- ZnNi3 (I4/mmm, #139): DFT-r2SCAN mean atomic volume 11.0 Å3/atom
- VTi3O8 (C222, #21): r²SCAN+U+rVV10 mean atomic volume 11.3 Å3/atom
- Bi3Pd2Sr2 (Cmcm, #63): r²SCAN+rVV10 mean atomic volume 27.5 Å3/atom
- Mn3InC (Pm-3m): DFT-r2SCAN mean atomic volume 13.7 Å3/atom
- InMg2PN4 (Pmn2_1, #31): DFT-r2SCAN mean atomic volume 11.9 Å3/atom
- AlFeCa3Si3O12 (Ia-3, #206): r²SCAN+U mean atomic volume 10.7 Å3/atom
- La3Co2Sn7 (Cmmm): r²SCAN+rVV10 mean atomic volume 24.4 Å3/atom [expt.: volume = 24.28 Å³/atom (diffraction)]
- SnHgAg2Te2S2 (C2, #5): r²SCAN+rVV10 mean atomic volume 28.4 Å3/atom
- Ti2VO4 (C2/c): r²SCAN+U mean atomic volume 11.3 Å3/atom
- Al8Ga3BP12 (P1, #1): B3LYP mean atomic volume 20.1 Å3/atom
- Y2CoGa8 (P4/mmm): DFT-r2SCAN mean atomic volume 17.7 Å3/atom
- V4SrK2O12 (P4/nbm, #125): r²SCAN+U mean atomic volume 16.7 Å3/atom [expt.: volume = 16.75 Å³/atom (diffraction)]
- luzonite-type Ga3InAs4: DFT-r2SCAN mean atomic volume 24.1 Å3/atom
- Ca8Ga2Al (C2/m): r²SCAN+rVV10 mean atomic volume 30.9 Å3/atom
- Ti4O5 (I4/m): DFT-r2SCAN mean atomic volume 10.1 Å3/atom
- InZn2SbO6 (R3, #146): DFT-r2SCAN mean atomic volume 11.4 Å3/atom